Calculated properties

SCAN+rVV10 gives Al₃CoGe₂Sc₃ (space group No. 189) (+1% biaxial strain in the (10-10) plane) a V/N of 16.8 Å^3/atom. DFT-PBEsol gives L12 Co₃Ti (space group No. 221) a V/N of 11.1 Å^3/atom. As measured, Co3Ti (Pm-3m) has a volume of 11.80 Å³/atom (diffraction). DFT-PBEsol gives Cu₂RuTi (space group No. 123) a V/N of 12.7 Å^3/atom. SCAN+rVV10 predicts that CaB₂O₄ (calcium metaborate) (space group No. 66) has a V/N of 9.5 Å^3/atom. In experiments on CaB2O4 (Pccn), the volume is 10.35 Å³/atom (diffraction). DFT (LDA) predicts that Ag₂CuZn (space group No. 99) has a V/N of 13.9 Å^3/atom. PET-OMAD-S (machine-learned potential) gives Mo₂V₅ (space group No. 139) (at 5 GPa) a V/N of 13.2 Å^3/atom. DFT (LDA) gives Na₂ScSe₄Y (space group No. 10) a V/N of 22.7 Å^3/atom. DFT-HSE06 predicts that AuCuSi₂Sr (space group No. 119) has a V/N of 18.7 Å^3/atom. GAM predicts that Ge₄SiSn₅ (space group No. 82) has a V/N of 30.9 Å^3/atom. DFT-r2SCAN gives CdS₂Te₃Zn₄ (space group No. 160) a V/N of 26.1 Å^3/atom. DFT-r2SCAN gives In₂Mg₂Sr (space group No. 139) a V/N of 28.4 Å^3/atom. DFT-PBEsol predicts that AlPd₂Ta (space group No. 123) (+1% biaxial strain in the (001) plane) has a V/N of 15.0 Å^3/atom.